Simulation summary

| compound | space group | functional | formation energy from the elements [eV atom⁻¹] | experiment |
|---|---|---|---|---|
| BiF3 (bismuth fluoride) | #62 | r2SCAN+rVV10 | -2.67 | formation enthalpy = -2.331 eV/atom (solution calorimetry) |
| WPd3 | I4/mmm | DFT-r2SCAN | 0.01 | - |
| Ag2Pm3 | #123 | DFT-r2SCAN | -0.22 | - |
| O6Pb2Pt | #136 | DFT-r2SCAN | -0.85 | - |
| AuBaGa | #194 | DFT-r2SCAN | -0.66 | - |
| BeO | F-43m | DFT-HSE06 | -2.86 | BeO (P63mc): formation enthalpy = -610 kJ/mol, or -3.16 eV/atom (298 K) |
| Al2Co3Fe | #123 | DFT-r2SCAN | -0.42 | - |
| Be17Zr2 | #166 | DFT-r2SCAN | -0.26 | - |